[GGA-PBEsol] Ca2N (R-3m), (11-20) surface, 3.6 Å film: workfunction = 2.06 eV; vs experimental value: Ca2N (R-3m): work function = 3.5 eV (photoemission)
[r²SCAN] rock-salt lead sulfide(110) slab, film 10.4 angstroms in thickness (remark: doubtful: it includes the strain energy of another functional's geometry): surface formation energy = 0.55 J m⁻²
[GGA-PBEsol] Ti₃CN₂(101̄0) slab (P3̄m1, No. 164), film 7.8 angstroms in thickness: mean nearest-neighbour (NN) spacing = 1.972 angstrom, z_max − z_min of the slab's atomic positions = 6.550 angstrom, shortest interatomic distance d_min = 1.887 angstrom
[revPBE+D3] Mg₃P₂ (magnesium phosphide) (Pn3̄m, No. 224), (111) surface plane, film 10.4 angstroms in thickness: E_vac − E_VBM = 3.83 eV
[HSEsol] Ga₄Te₃Se (P3m1, No. 156): calculated largest E_g near the Fermi energy = 0.987 eV, calculated electronic gap between occupied and empty levels = 0.987 eV
[r²SCAN] CaIn2Si2 (P2), Ge substituting for Si (5-fold site), 1 in 12: density of electronic states g(E) within roughly 0.4 eV on either side of the Fermi level = 0.177 states/eV per atom
[r²SCAN] TiAl (titanium aluminide) (C2/m, No. 12), Mg dopant on a Ti site, 1 out of 18: ΔE_sub = 1.01 eV
[r²SCAN] Zr3Ta3Al2C4 (P-3m1), neutral Al vacancy, 36-atom cell: average nearest-neighbor outward relaxation at the defect site = -0.007 angstrom, largest displacement of a host atom = 0.070 angstrom
[r²SCAN] K3TaNb2O9 (Amm2): m_e* = 0.51 m₀
[HSE06@PBE] NaAg₂SbS₄(100) slab (I4̄2m, No. 121), film 12.1 angstroms in thickness: E_vac − E_CBM = 4.14 eV
[r²SCAN] NaHg (Cmcm), (001) surface, 8.0 Å film (remark: doubtful: it includes the strain energy of another functional's geometry): surface formation energy = 0.33 J m⁻²
[LDA] CoNiSi₄ (R3̄m, No. 166): density of electronic states g(E) within roughly 0.4 eV on either side of the Fermi level = 0.193 states/eV per atom
[GGA-PBEsol] Ti₇NiSi₈ (Cm, No. 8), neutral missing Ti atom (site 4 of 5), pure-element reservoirs, 32-atom supercell (remark: doubtful: it includes the strain energy of another functional's geometry): E_f = 3.39 eV
[vdW-DF2] InGaN2 (Cm), (010) surface, 6.7 Å film: E_vac − E_VBM = 5.73 eV
[EAM (force field)] MoPt (Pmma, No. 51): cell volume per atom = 16.0 Å3/atom
[GGA-PBE] Y₂Ti₂GeSi (P4mm, No. 99), Al dopant on a Ge site, 1 out of 4: density of electronic states g(E) within roughly 0.4 eV on either side of the Fermi level = 1.093 states/eV per atom
[SevenNet-0 (machine-learned potential)] LaBC (I4mm): cell volume per atom = 18.1 Å3/atom
[MACE-MPA-0 (machine-learned potential)] Ti₂AlN₃ (P1̄, No. 2), neutral missing N atom (site 3 of 4), pure-element reservoirs, 36-atom supercell: E_f = 2.85 eV
[PW91] zinc-blende tantalum carbide: density of electronic states g(E) within roughly 0.2 eV on either side of the Fermi level = 0.356 states/eV per atom, ⟨v_F⟩ = 6.973 10⁵ m/s
[GGA-PBEsol] Ti2RuAl (P4/mmm), Ga substituting for Al, 25% Ga: doped-site bond distance d_avg, averaged over the 14 nearest neighbours = 2.857 angstrom, relative change in mean atomic volume = -0.276 %
[GGA-PBEsol] Fe₂CoNi (P4/mmm, No. 123): bulk elastic modulus = 180 GPa
[GGA-PBEsol] Pd (Fm-3m), (111) surface, 15.9 Å film (remark: doubtful: it includes the strain energy of another functional's geometry): surface formation energy = 1.66 J m⁻²; vs experimental value: Pd (fcc, Fm-3m): mean surface energy = 2.1 J/m²
[HSE06@PBE] Sn₃SSe₅ (R3, No. 146), two-dimensional structure, 2L (remark: doubtful): E_vac − E_CBM = 5.14 eV
[MACE-MPA-0+D3(BJ) (machine-learned potential)] SiC (silicon carbide) (R3m, No. 160), Ga dopant on a Si site, (111)-oriented, in-plane biaxial strain of -1%, 1 of 16 sites doped: ΔE_sub = 1.66 eV